1. SnSi23 [Pm-3n]: r²SCAN (remark: metallic, and in good metals electrons carry most of the heat) bulk over shear modulus 1.68, longitudinal sound speed 7.89 km/s, transverse sound speed 4.54 km/s, mean sound speed 5.04 km/s, Debye temperature 535 K, minimum lattice thermal conductivity 1.2 W/(m K)
2. rubidium thallium neptunium oxide (RbTl2Np3O12) [R-3m, no. 166]: r2SCAN shifted to the HSE06 gap with spin–orbit coupling theoretical onset above band gap 0.31 eV, onset of direct absorption at 10 per μm 3.00 eV, direct absorption at 589 nm 0.27 per μm, efficiency of an ideal solar cell 0.5 μm thick by direct absorption 15.7 %
3. rubidium mercury chloride (RbHgCl3) [C2/m, no. 12]: r2SCAN+rVV10 energy above hull 43 meV/atom, cohesive energy 2.53 eV/atom, density 4.29 g/cm³, formation energy with spin-orbit coupling -1.428 eV/atom
4. lithium ruthenium oxide (Li4RuO5) [C2/c, no. 15]: r²SCAN energy of formation -1.77 eV/atom
5. yttrium bismuth manganese oxide (YBi2MnO6) [P1, no. 1]: r2SCAN+U mean electron mass 2.30 m_e
6. titanium tungsten oxide (Ti2WO6) [C2/m, no. 12]: r2SCAN+U other spins edge below the valence band top 2.22 eV, other spins edge above the conduction band bottom 0.45 eV
7. intermetallic NbW2 [Fmmm, no. 69]: r²SCAN resistivity times mean free path along worst axis 9.97 ×10⁻¹⁶ Ω m²
8. USCl3 [Imma, no. 74]: HSE theoretical least direct gap 2.13 eV
9. Sr4SeS3 [C2/m, no. 12]: r2SCAN+rVV10 shifted to the HSE06 gap refractive index at long wavelengths 2.10, electronic permittivity 4.42, refractive index at 589 nm 2.19, birefringence at long wavelengths 0.001, birefringence at 589 nm 0.001, Abbe number 17
10. intermetallic BaAu [Pm-3m, no. 221]: r²SCAN volume 31.7 Å³/atom; vs experiment: BaAu (Pnma): volume = 32.83 Å³/atom (diffraction)
11. NaPH2Se2 [C2/m, no. 12]: r2SCAN+rVV10 shifted to the HSE06 gap onset of direct absorption at 1 per μm 3.43 eV, theoretical onset above band gap 0.35 eV, onset of direct absorption at 10 per μm 4.00 eV, direct absorption at 589 nm 0.00 per μm, efficiency of an ideal solar cell 0.5 μm thick by direct absorption 1.9 %
12. intermetallic VNi6 [R-3m, no. 166]: r²SCAN (remark: elastically unstable) elastic constant (C11) 381 GPa, elastic constant (C12) 184 GPa, elastic constant (C13) 124 GPa, elastic constant (C33) 443 GPa, elastic constant (C44) 37.2 GPa, elastic constant (C14) 77.7 GPa
13. NbCo2Ru [P4/mmm]: r²SCAN permittivity at 633 nm (ε1) 3.2, permittivity at 633 nm (ε2) 35
14. Y2WCrC3 [Cm]: r²SCAN shear modulus 78.6 GPa, Young's modulus 201 GPa, Poisson ratio 0.28, density 7.47 g/cm³, hydrostatic bulk modulus 149 GPa, universal anisotropy index 0.42
15. cesium cerium chloride (CsCe2Cl6) [P-31m, no. 162]: r2SCAN+U net moment 0.33 μB/atom
16. CaCo4As12 [Im-3]: r²SCAN mean Bader charge (Ca) 1.43 e, mean Bader charge (Co) 0.13 e, mean Bader charge (As) -0.16 e
17. Sc5Ir4Cu [P4/mmm]: r²SCAN bulk modulus 154 GPa
18. intermetallic Sc5Ni4In [P4/mmm, no. 123]: r²SCAN electrons per atom (filled shells, Sc 3d) 1.9, band centre from the Fermi level (filled shells, Sc 3d) -2.12 eV, electrons per atom (filled shells, Ni 3d) 8.9, band centre from the Fermi level (filled shells, Ni 3d) -2.13 eV, electrons per atom (filled shells, In 5s) 1.2, band centre from the Fermi level (filled shells, In 5s) -5.80 eV
19. intermetallic Ca2Pd2In [Cmmm, no. 65]: r²SCAN mean Bader basin volume (Ca) 14.4 Å³, mean Bader basin volume (Pd) 26.7 Å³, mean Bader basin volume (In) 36.1 Å³
20. SnB4S7 [Pmn2_1, no. 31]: r²SCAN bulk modulus 59 GPa
21. intermetallic La2NiGa [P2_1/m, no. 11]: r²SCAN electrons per atom (filled shells, Ga 4s) 1.2, band centre from the Fermi level (filled shells, Ga 4s) -6.27 eV, electrons per atom (filled shells, Ga 4p) 2.2, band centre from the Fermi level (filled shells, Ga 4p) -1.72 eV
22. potassium strontium uranium telluride (K3Sr2UTe6) [C2/m, no. 12]: r2SCAN+rVV10 volume 37.8 Å³/atom
23. lanthanum gold tin sulfide (La3AuSnS7) [P6_3, no. 173]: r²SCAN volume 24.0 Å³/atom
24. intermetallic Sr4AlSn3 [Pmm2, no. 25], 119Sn Mössbauer spectrum: r²SCAN mean isomer shift against CaSnO3 or SnO2 1.94 mm/s
25. SrPt2Al [R-3m]: r²SCAN colour CIELAB (L*) 81, colour CIELAB (a*) 0.00, colour CIELAB (b*) 11, colour CIELAB (C*) 11
26. C16H12CoN6S2 [C2/c, no. 15]: r2SCAN+rVV10 magnetisation 0.085 T
27. tantalum(V) fluoride [Cc, no. 9]: HSE theoretical band gap 7.92 eV
28. CsMn2V2O7Cl [Pma2]: r2SCAN+U largest spin moment within a sphere 4.14 μB, best other order less best altermagnet -6.0 meV per magnetic atom
29. potassium lithium scandium chloride (KLiScCl5) [C2/c, no. 15]: r2SCAN+rVV10 electron density of states mass 5.0 m_e, effective density of conduction states at 300 K 2.8e+20 per cm³, distance to the next conduction band 0.06 eV, hole mass 4.9 m_e, hole density of states mass 6.1 m_e, effective density of valence states at 300 K 3.8e+20 per cm³
30. uranium ruthenium boride (URu4B4) [I4_1/acd, no. 142]: r²SCAN absorption of a small sphere in water (400 to 700 nm) 9.8 μm²/μm³, absorption of a small sphere in water (700 to 1350 nm) 2.7 μm²/μm³
31. gold gallium telluride (AuGaTe) [P2_1/c, no. 14]: r2SCAN+rVV10 field gradient Vzz (Ga) -10.6 ×10²¹ V/m², field gradient's asymmetry (Ga) 0.36, quadrupole coupling size (Ga) 43.8 MHz, highest NQR line (Ga) 22.4 MHz, field gradient Vzz (Te) -12.3 ×10²¹ V/m², field gradient's asymmetry (Te) 0.83
32. NH4(HF)4F [I4_1/a, no. 88]: r2SCAN+rVV10 field gradient Vzz (N) -0.115 ×10²¹ V/m², field gradient's asymmetry (N) 0.00, quadrupole coupling size (N) 0.057 MHz, highest NQR line (N) 0.043 MHz